First-principles data

According to DD-r2SCANH, substitutional Sb on the Si site (site 1 of 4) in silicon(IV) oxide (SiO<sub>2</sub>) in P1 (1 in 16) (remark: doubtful) has a computed width of the largest electronic gap close to E<sub>F</sub> of 5.579 eV. Experiment gives undoped SiO2 (amorphous, fused silica) a band gap of 8.9 eV.
According to HSEsol, a neutral missing S atom (site 2 of 4) in PtS<sub>4</sub>Se<sub>4</sub>Sn<sub>3</sub> in P1 (24-atom cell) has a computed width of the largest electronic gap close to E<sub>F</sub> of 0.409 eV and a computed highest occupied to lowest unoccupied eigenvalue gap of 0.409 eV.
According to B1WC, a neutral missing Mg atom (site 2 of 2) in CdMg<sub>2</sub>O<sub>4</sub>Zn in P4/mmm (32-atom cell) has a computed width of the largest electronic gap close to E<sub>F</sub> of 1.914 eV and a computed highest occupied to lowest unoccupied eigenvalue gap of 0.000 eV.
According to HSE06, a neutral missing Sn atom (site 1 of 3) in GeO<sub>8</sub>Sn<sub>3</sub> in Cm (36-atom cell) has a computed width of the largest electronic gap close to E<sub>F</sub> of 1.044 eV, a computed highest occupied to lowest unoccupied eigenvalue gap of 0.686 eV, a total spin magnetic moment of the cell of 4 μB and a highest spin moment of any atom of 0.764 μB.
At the HSE06 level, substitutional W on the Mg site in anti-bixbyite trimagnesium dinitride (1 in 24) shows a computed width of the largest electronic gap close to E<sub>F</sub> of 1.619 eV, a computed highest occupied to lowest unoccupied eigenvalue gap of 0.431 eV and a total spin magnetic moment of the cell of 2 μB. Experimentally, undoped Mg3N2 (anti-bixbyite, Ia-3) has a band gap of 2.8 eV.
According to HSE06, a neutral missing Ca atom in BaCa<sub>2</sub>P<sub>2</sub> in P-3m1 (45-atom cell) has a computed width of the largest electronic gap close to E<sub>F</sub> of 1.476 eV, a total spin magnetic moment of the cell of 2 μB and a highest spin moment of any atom of 0.226 μB.
At the LDA level, substitutional Sn on the Ge site (site 1 of 2) in GeSbScTe<sub>4</sub> in Cm (12.5% Sn) (remark: doubtful: the cells may differ in a second way, such as a distortion that only some of them made, so their differences needn't come from the stated change) shows a computed width of the largest electronic gap close to E<sub>F</sub> of 0.203 eV and a computed highest occupied to lowest unoccupied eigenvalue gap of 0.203 eV.
At the HSE06 level, substitutional Bi on the Mn site in quadruple perovskite CaCu<sub>3</sub>Mn<sub>4</sub>O<sub>12</sub> (1 in 8) (remark: doubtful) shows a computed width of the largest electronic gap close to E<sub>F</sub> of 0.850 eV, a computed highest occupied to lowest unoccupied eigenvalue gap of 0.000 eV, a total spin magnetic moment of the cell of 16 μB and a highest spin moment of any atom of 3.170 μB.
At the MS-B86bl level, As substituting for P (3-fold site) in BaP3 in C2/m (1 in 24) shows a computed width of the largest electronic gap close to E<sub>F</sub> of 0.874 eV and a computed highest occupied to lowest unoccupied eigenvalue gap of 0.874 eV.
At the HSE06 level, CsReF6 in R-3 shows a computed width of the largest electronic gap close to E<sub>F</sub> of 3.344 eV, a computed highest occupied to lowest unoccupied eigenvalue gap of 1.881 eV and a highest spin moment of any atom of 1.719 μB.
According to sX-LDA, CaP4 in P21/c has a computed width of the largest electronic gap close to E<sub>F</sub> of 0.699 eV and a computed highest occupied to lowest unoccupied eigenvalue gap of 0.699 eV.
According to HSE06, Cd substituting for Mg (site 1 of 3) in Mg2ZnO3 in Cmmm (1 in 16) has a computed width of the largest electronic gap close to E<sub>F</sub> of 3.826 eV and a computed highest occupied to lowest unoccupied eigenvalue gap of 3.826 eV.
According to HSE06, substitutional P on the S site (site 3 of 3) in AlLa<sub>3</sub>NiS<sub>7</sub> in P6<sub>3</sub> (1 in 28) (remark: not the ground state) has a computed width of the largest electronic gap close to E<sub>F</sub> of 1.412 eV, a computed highest occupied to lowest unoccupied eigenvalue gap of 1.412 eV, a total spin magnetic moment of the cell of 9 μB and a highest spin moment of any atom of 1.558 μB.
According to revPBE0, YSc2In3N6 in Pmmm has a computed width of the largest electronic gap close to E<sub>F</sub> of 1.808 eV and a computed highest occupied to lowest unoccupied eigenvalue gap of 1.808 eV.
According to HSE06, substitutional Ge on the Ga site in Al<sub>3</sub>AsGaP<sub>3</sub> in Cm (1 in 4) has a computed width of the largest electronic gap close to E<sub>F</sub> of 2.057 eV and a computed highest occupied to lowest unoccupied eigenvalue gap of 0.000 eV.
At the LAK level, a neutral missing Os atom in H<sub>6</sub>Li<sub>4</sub>Os in R-3c (44-atom cell) shows a computed width of the largest electronic gap close to E<sub>F</sub> of 2.959 eV and a computed highest occupied to lowest unoccupied eigenvalue gap of 0.000 eV.
At the PBE0 level, substitutional Cu on the vanadium site in wolframite-type indium orthovanadate in P2/c (1 in 4) (remark: doubtful) shows a computed width of the largest electronic gap close to E<sub>F</sub> of 2.210 eV.
According to HSE06, Al3PAs2 in P63mc has a computed width of the largest electronic gap close to E<sub>F</sub> of 2.368 eV and a computed highest occupied to lowest unoccupied eigenvalue gap of 2.368 eV.
At the TASK level, W substituting for Si (site 4 of 8) in 24R-SiC in R3m (4.17% W) shows a computed width of the largest electronic gap close to E<sub>F</sub> of 1.260 eV and a computed highest occupied to lowest unoccupied eigenvalue gap of 0.065 eV. Experiment gives undoped SiC (24R, R3m) a band gap of 2.73 eV (indirect, exciton energy gap (exciton binding energy not added), low temperature, optical absorption and luminescence).
According to r2SCAN, substitutional Ga on the Ge site in stannite copper cadmium germanium selenide in I-42m (1 in 4) has a computed width of the largest electronic gap close to E<sub>F</sub> of 0.266 eV and a computed highest occupied to lowest unoccupied eigenvalue gap of 0.000 eV. Experiment gives undoped Cu2CdGeSe4 (α, stannite type, I-42m) a band gap of 1.29 eV.
At the HSEsol level, F<sub>7</sub>FeNa<sub>2</sub>Ni weberite (remark: not the ground state) shows a computed width of the largest electronic gap close to E<sub>F</sub> of 3.180 eV, a computed highest occupied to lowest unoccupied eigenvalue gap of 3.180 eV and a highest spin moment of any atom of 4.274 μB. In experiments on it, the ordered moment is 4.93 μB (for Fe, 4.2 K, neutron powder diffraction).
According to RS-DDH, GeSi<sub>2</sub> in I4<sub>1</sub>/amd has a computed width of the largest electronic gap close to E<sub>F</sub> of 0.890 eV and a computed highest occupied to lowest unoccupied eigenvalue gap of 0.890 eV.
According to PBEsol, substitutional K on the Sr site (8-fold site) in beta-distrontium silicate (1 in 8) has a computed width of the largest electronic gap close to E<sub>F</sub> of 4.477 eV and a computed highest occupied to lowest unoccupied eigenvalue gap of 0.000 eV.
According to HSEsol, a neutral missing N atom (site 4 of 4) in AlGa<sub>5</sub>N<sub>6</sub> in Pmm2 (48-atom cell) has a computed width of the largest electronic gap close to E<sub>F</sub> of 2.802 eV, a computed highest occupied to lowest unoccupied eigenvalue gap of 0.000 eV, a total spin magnetic moment of the cell of 1 μB and a highest spin moment of any atom of 0.147 μB.
At the HSE06 level, As<sub>6</sub>BGa<sub>4</sub>In in P-4m2 shows a computed width of the largest electronic gap close to E<sub>F</sub> of 0.953 eV and a computed highest occupied to lowest unoccupied eigenvalue gap of 0.953 eV.
According to r2SCAN+rVV10, substitutional Ca on the Na site in H<sub>6</sub>LiNa<sub>2</sub>Rh in P-3m1 (1 in 6) has a computed width of the largest electronic gap close to E<sub>F</sub> of 3.110 eV and a computed highest occupied to lowest unoccupied eigenvalue gap of 0.000 eV.
At the DD-r2SCANH level, Cd<sub>2</sub>HgMgTe<sub>4</sub> in Pm shows a computed width of the largest electronic gap close to E<sub>F</sub> of 1.489 eV and a computed highest occupied to lowest unoccupied eigenvalue gap of 1.489 eV.
At the HLE17 level, AcCs<sub>2</sub>LaS<sub>4</sub> in P2/m shows a computed width of the largest electronic gap close to E<sub>F</sub> of 2.031 eV and a computed highest occupied to lowest unoccupied eigenvalue gap of 2.031 eV.
At the HSE06 level, substitutional Mg on the Al site in AlInN<sub>4</sub>Sc<sub>2</sub> in Cmmm (1 in 6) shows a computed width of the largest electronic gap close to E<sub>F</sub> of 2.046 eV and a computed highest occupied to lowest unoccupied eigenvalue gap of 0.000 eV.
At the r2SCAN0 level, substitutional As on the Sb site (next to 4 Ga) in GaInPSb in P-4m2 (1 in 8) shows a computed width of the largest electronic gap close to E<sub>F</sub> of 1.266 eV and a computed highest occupied to lowest unoccupied eigenvalue gap of 1.266 eV.
At the r2SCANh level, substitutional H on the O site (next to 2 Zr) in lead zirconate titanate 50/50 (Pb<sub>2</sub>ZrTiO<sub>6</sub>) in Cm (1 in 18) shows a computed width of the largest electronic gap close to E<sub>F</sub> of 2.489 eV, a total spin magnetic moment of the cell of 1 μB and a highest spin moment of any atom of 0.654 μB.
At the LDA level, substitutional P on the Se site (3-fold site) in ClSe<sub>2</sub> in C2/m (1 in 24) shows a computed width of the largest electronic gap close to E<sub>F</sub> of 0.439 eV and a computed highest occupied to lowest unoccupied eigenvalue gap of 0.000 eV.